How well do first-principles methods describe moschelite (HgI) (I4/mmm)?

Highest zone-center phonon (calculated without LO-TO splitting)
- calculated, rev-vdW-DF2: 172.4 cm⁻¹
- calculated, LDA: 184 cm⁻¹
- calculated, PET-OMAD-S+D3(BJ) (machine-learned potential): 184.2 cm⁻¹
- calculated, r²SCAN+D3(BJ): 185.2 cm⁻¹
- experiment: 194 cm⁻¹ (Raman and infrared spectroscopy)

Band gap
- calculated, PBE0@PBE: 2.83 eV
- calculated, r²SCAN+rVV10: 1.70 eV
- calculated, GW (G0W0 from PBE): 2.36 eV
- calculated, r²SCAN+D4: 1.81 eV
- calculated, vdW-DF-cx: 1.40 eV
- calculated, WC: 1.37 eV
- calculated, HSE06: 2.18 eV
- calculated, rev-vdW-DF2: 1.15 eV
- calculated, HSE06@PBE: 2.19 eV
- calculated, rSCAN: 1.74 eV
- calculated, LDA: 1.30 eV
- calculated, LAK: 1.88 eV
- calculated, vdW-DF3-opt2: 1.11 eV
- calculated, HSE03: 2.07 eV
- experiment: 2.37 eV (at 300 K, by optical absorption, on a single crystal)

Volume
- calculated, SevenNet-0+D3(BJ) (machine-learned potential): 35.15 Å³/atom
- calculated, r²SCAN+D4: 36.28 Å³/atom
- calculated, rev-vdW-DF2: 35.63 Å³/atom
- calculated, PET-OMAD-S+D3(BJ) (machine-learned potential): 31.29 Å³/atom
- calculated, r²SCAN+rVV10: 35.14 Å³/atom
- calculated, r²SCAN+D3(BJ): 35.89 Å³/atom
- calculated, MACE-MPA-0+D3(BJ) (machine-learned potential): 36.25 Å³/atom
- calculated, vdW-DF3-opt2: 35.12 Å³/atom
- calculated, LDA: 32.1 Å³/atom
- experiment: 35.39 Å³/atom (diffraction)